DFT results

Compound & Symmetry & System & Method & Remark & Result & measured \\
\hline
CoPdPt & P3m1, trigonal & constrained to the CoPdNi lattice & LDA & - & D(E) averaged from about 0.2 eV below to about 0.2 eV above E_F 1.059 states/eV per atom; average band velocity magnitude at E_F 3.899 10⁵ m/s; spin polarisation in the vicinity of the Fermi level -47.71 %; maximum site-projected spin moment 1.843 μB & - \\
ordered Ta0.25Nb0.75P & C2, monoclinic & uniaxially strained by +0.75% along [100] & PBEsol & - & V/N 16 Å^3/atom & - \\
MnFe3 & C2/m, monoclinic & biaxially strained by +2% in the (001) plane, cell otherwise fixed & PBE & doubtful & mean distance to the closest neighbouring atom 2.513 Å; smallest first-neighbour distance of iron 2.511 Å; largest Fe–ligand distance in the first coordination shell 2.573 Å & - \\
bcc Ag & - & - & rev-vdW-DF2 & - & V/N 17 Å^3/atom & Ag (Fm-3m): volume = 17.06 Å³/atom (diffraction) \\